Calculated properties

| formula | space group | experiment | theory | volume per atom [Å3/atom] |
|---|---|---|---|---|
| K2NaAlSb2 | Ibam, no. 72 | - | r2SCAN+rVV10 | 31.9 |
| Sm2As4O9 | P-1, no. 2 | - | r2SCAN | 15.4 |
| Cu2ZnO4 | P3m1 | - | r2SCAN | 10.1 |
| FeNi2 | I41/amd, no. 141 | - | r2SCAN | 11.0 |
| SrGeV2O8 | C2/c | - | r2SCAN | 13.7 |
| CaFe12B6 | R-3m, no. 166 | - | r2SCAN | 10.5 |
| Ag2IrCl2F4 | P-1 | - | r2SCAN | 17.6 |
| FeIr5 | P2/m, no. 10 | - | r2SCAN | 13.9 |
| MnAu6Ga | C2/m, no. 12 | - | r2SCAN | 17.2 |
| Cs2Ac2Ti3O10 | I4/mmm, no. 139 | - | r2SCAN | 14.9 |
| MgZnV4O10 | Amm2, no. 38 | - | r2SCAN+U | 12.7 |
| C16H30Si2 | P-1, no. 2 | volume 9.78 Å³/atom (178 K, diffraction) | r2SCAN+rVV10 | 8.9 |